r2SCAN predicts that intermetallic Zr2Ir3Cd2 (R-3m) (uniaxial [1-100] strain of -1.2%) has a lowest optical phonon at the zone centre (negative if imaginary) of 71.62 cm⁻¹. HSE06 gives the copper indium gallium sulfide Cu2InGaS4 (I-4) (uniaxial [110] strain of -0.75%) a calculated smallest direct gap of 1.725 eV, an energy relative to the unstrained cell of 0.294 meV/atom and a uniaxial stress, positive in tension of -0.634 GPa. r2SCAN predicts that InAl3P2As2 (Pmm2) has a lowest optical phonon at the zone centre (negative if imaginary) of 68.14 cm⁻¹, a mean lattice thermal conductivity at 300 K of 28.13 W/(m K) and a mean lattice thermal conductivity at 300 K with a single isotope of each element of 28.17 W/(m K). HISS predicts that CSi3 (P2/m) has a volume of 14.8 Å³ per atom. r2SCAN predicts that Sr3Lu2O5Te (P4/mmm) (at the lattice parameters of Sr3Sc2O5Te) has an onset of strong absorption (10 per μm) of 4.069 eV, a reflectance at 589 nm of 15.00 %, a refractive index at 589 nm of 2.264, an extinction coefficient at 589 nm of 0.000, a refractive index at 193 nm of 2.179 and an extinction coefficient at 193 nm of 1.421. HSE12s gives the sodium magnesium aluminum selenide NaMg2AlSe4 (I-42m) a calculated band gap of 3.64 eV. PBEsol predicts that the vanadium nickel silicide VNi2Si3 (P-4m2) has a bulk modulus of 172 GPa. r2SCAN+rVV10+SOC predicts that Pb4Se2STe (Cm) has an energy of mixing from Pb4S3Te and Pb4Se3Te in the C2/m structure of 0.298 meV/atom. r2SCAN gives the mercury zinc sulfide Hg4ZnS5 (I-4m2) (uniaxial [100] strain of +0.5%) (remark: without LO-TO splitting) a top optical phonon of 281 cm⁻¹. PET-OMat-S (machine-learned potential) predicts that RbMoTeO6 (P312) (uniaxial [0001] strain of -1%) has a volume of 17.5 Å³ per atom. optB86b-vdW gives the iridium platinum germanide IrPtGe (F-43m) a calculated band gap of 0.00 eV. r2SCAN gives the magnesium zinc cadmium sulfide Mg4ZnCdS6 (C2/m) a shortest distance from Zn to its first shell of neighbours of 2.583 Å and a longest distance from Zn to its first shell of neighbours of 2.586 Å. PBEsol gives the barium manganese zinc germanide Ba4MnZn3Ge4 (I-42m) a calculated band gap of 0.00 eV. r2SCAN+rVV10 predicts that ZrMo3Se2Te6 (P3m1) has a density of 7.046 g/cm³, a mean distance to the nearest neighbour of 2.702 Å, a lattice constant a of 3.574 Å, a lattice constant c of 27.75 Å and a mean distance from the Zr site to its 6 nearest neighbours of 2.765 Å. r2SCAN+rVV10 gives tetragonal Fe2B a net moment of 1.54 μB per atom. In experiments on it, the saturation moment per atom is 1.28 μB (Al2Cu type, bulk magnetic measurements). rMS-RPBEl gives the tungsten vanadium silicide W2VSi6 (Fmmm) a density of states within about 0.2 eV of the Fermi level of 0.307 states/eV per atom. r2SCAN predicts that MgZnSSe (R3m) (at 1.5 GPa) has a static permittivity of 7.7. rev-vdW-DF2 gives the chromium silicide CrSi2 (Fddd) (+1% equibiaxial strain in (001)) a volume of 12.0 Å³ per atom. Experimentally, unstrained CrSi2 (P6422) has a volume of 12.02 Å³/atom (diffraction). WC predicts that Tl4GeSb2Te (I-42m) has a density of states within about 0.2 eV of the Fermi level of 0.101 states/eV per atom. PBEsol predicts that Hf4C3N (Pm-3m) has a volume of 12.0 Å³ per atom. SCAN+rVV10 gives AlBN2 (P-4m2) (uniaxial [100] strain of -1.5%) a volume of 7.9 Å³ per atom. r2SCAN predicts that the hafnium palladium silver silicide HfPdAgSi2 (I-4m2) (at the lattice parameters of HfPdCuSi2) has a mean distance to the nearest neighbour of 2.413 Å and a mean distance from the Ag site to its 8 nearest neighbours of 2.542 Å. r2SCAN predicts that the calcium zinc gallium silicide CaZnGa2Si (Imm2) has an energy of formation of -0.35 eV per atom. r2SCAN predicts that intermetallic Ni3In (Pm-3m) (uniaxial [110] strain of +1%) has a net moment of 0.23 μB per atom.